First-principles data

Cu2CdGeSe2S2 (P-42m), 2 + 2 superlattice / r2SCAN meta-GGA / mean atomic volume: 21.4 Å³ per atom
BaZnBiH (P3m1) / r2SCAN meta-GGA / mean atomic volume: 24.7 Å³ per atom
Al6N3P2As (Pm) / DFT (PBEsol) / mean atomic volume: 14.9 Å³ per atom
SrCaGe2N2 (P2_1/m), 2 + 2 superlattice / r2SCAN meta-GGA / mean atomic volume: 17.2 Å³ per atom
MnRhCoAl (F-43m) / r2SCAN meta-GGA / mean atomic volume: 12.6 Å³ per atom
NiAs-type AlP (P63/mmc) / GFN1-xTB (tight binding) / mean atomic volume: 17.6 Å³ per atom
Ca2LaScCu2Se6 (Pm), 1 + 1 superlattice / r2SCAN meta-GGA / mean atomic volume: 24.2 Å³ per atom
TaNbCrMoC2 (P3m1), 2 + 2 superlattice / PET-OMat-S (machine-learned potential) / mean atomic volume: 12.7 Å³ per atom
NiZn3 (I4/mmm) / PET-OMat-S (machine-learned potential) / mean atomic volume: 13.1 Å³ per atom
aluminum telluride (Al2Te3) (I4_1md) / HSE06 hybrid DFT / mean atomic volume: 35.9 Å³ per atom
InSn (P-6m2), 1 + 1 superlattice / r2SCAN meta-GGA / mean atomic volume: 26.7 Å³ per atom
SrAuP (I-4m2) / r2SCAN meta-GGA / mean atomic volume: 23.3 Å³ per atom
antifluorite magnesium silicide / r2SCAN meta-GGA / mean atomic volume: 21.2 Å³ per atom; vs experiment: volume = 21.22 Å³/atom (diffraction)
Cu4Sn2BiSb (P-6m2), 1 + 1 superlattice / r2SCAN meta-GGA / mean atomic volume: 19.5 Å³ per atom
Hf3Zr3CN (P312), 2 + 2 superlattice / r2SCAN meta-GGA / mean atomic volume: 18.2 Å³ per atom
CaLaCu2Si2Ge2 (Cm), 2 + 2 superlattice / r2SCAN meta-GGA / mean atomic volume: 18.9 Å³ per atom
LaScAl2O6 (P4/mmm), 1 + 1 superlattice / DFT (PBEsol) / mean atomic volume: 10.1 Å³ per atom
Mn2FeGe (F-43m) / MACE-MPA-0 (machine-learned potential) / mean atomic volume: 11.8 Å³ per atom
WFeCo4 (F-43m) / DFT (PBEsol) / mean atomic volume: 11.2 Å³ per atom
HfMn2As2 (I4/mmm) / DFT (PBEsol) / mean atomic volume: 14.6 Å³ per atom
KHSO3 (P-1) / DFT (PBEsol) / mean atomic volume: 13.5 Å³ per atom
ZnGa2S4 (P-42m) / PET-OMAD-S (machine-learned potential) / mean atomic volume: 20.2 Å³ per atom
SnPbTe2 (P4/nmm), 2 + 2 superlattice / HSE06 hybrid DFT / mean atomic volume: 33.4 Å³ per atom
RbCuC2 (P4_2/mmc) / DFT-LDA / mean atomic volume: 22.9 Å³ per atom; vs experiment: volume = 25.13 Å³/atom (diffraction)
ditungsten boride (W2B) (Pbcn) / PET-MAD-S 1.6 (machine-learned potential) / mean atomic volume: 13.0 Å³ per atom; vs experiment: W2B (I4/mcm): volume = 12.26 Å³/atom (diffraction)
Ti3V3MoFe (R3), 1 + 1 superlattice / HSE06 hybrid DFT / mean atomic volume: 14.4 Å³ per atom
IrSn2 (Fm-3m) / DFT (PBEsol) / mean atomic volume: 21.3 Å³ per atom; vs experiment: volume = 21.22 Å³/atom (diffraction)
WFe3 (Cmcm) / DFT (PBEsol) / mean atomic volume: 12.0 Å³ per atom
Mo6AlPt (P-4m2), 2 + 2 superlattice / r2SCAN meta-GGA / mean atomic volume: 15.4 Å³ per atom
HfTiRhAu3 (P4mm), 2 + 2 superlattice / r2SCAN meta-GGA / mean atomic volume: 17.0 Å³ per atom
LaCuHgAu (C2/m), 2 + 2 superlattice / DFT (PBEsol) / mean atomic volume: 21.7 Å³ per atom
Hf2AgN (P6_3/mmc) / r2SCAN meta-GGA / mean atomic volume: 16.1 Å³ per atom